How well do first-principles methods describe matlockite-type BiOCl?

### Volume
| source | value | notes |
|---|---|---|
| HSE06 hybrid DFT | 19.86 Å³/atom | calculated |
| DFT (PBE) | 20.44 Å³/atom | calculated |
| SevenNet-0 (machine-learned potential) | 21.11 Å³/atom | calculated |
| expt. | 18.49 Å³/atom | 293 K, diffraction |
| expt. | 18.52 Å³/atom | diffraction |
| expt. | 18.59 Å³/atom | diffraction |

### Lattice constant c
| source | value | notes |
|---|---|---|
| DFT (PBE) | 8.012 Å | calculated |
| expt. | 7.347 Å | tetragonal |

### Band gap
| source | value | notes |
|---|---|---|
| AM05 | 2.52 eV | calculated |
| HSE06 hybrid DFT | 3.61 eV | calculated |
| HSE06@PBE | 3.60 eV | calculated |
| TASK | 3.88 eV | calculated |
| DFT-LDA | 2.46 eV | calculated |
| DFT (PBE) | 2.60 eV | calculated |
| DD-RSH-CAM with spin-orbit coupling | 3.91 eV | calculated |
| expt. | 3.44 eV | - |
| expt. | 3.36 eV | optical gap, at an unstated temperature, by diffuse reflectance, on a powder of 21 nm crystallites |
| expt. | 3.46 eV | matlockite (PbFCl type), single crystal, indirect |

### Lattice constant a
| source | value | notes |
|---|---|---|
| DFT (PBE) | 3.912 Å | calculated |
| expt. | 3.892 Å | tetragonal, powder, XRD |

### Formation energy
| source | value | notes |
|---|---|---|
| SevenNet-0 (machine-learned potential) | -1.334 eV/atom | calculated |
| HSE06 hybrid DFT | -1.23 eV/atom | calculated |
| DFT (PBE) | -1.273 eV/atom | calculated |
| expt. | -87.3 kcal/mol, or -1.26 eV/atom | formation enthalpy, 298 K |

### Direct gap
| source | value | notes |
|---|---|---|
| DFT (PBE) | 3.03 eV | calculated |
| TASK | 4.39 eV | calculated |
| HSE06 hybrid DFT | 4.28 eV | calculated |
| DFT-LDA | 2.83 eV | calculated |
| HSE06@PBE | 4.19 eV | calculated |
| AM05 | 2.93 eV | calculated |
| expt. | 3.5 eV | smallest direct gap, 298 K, optical absorption |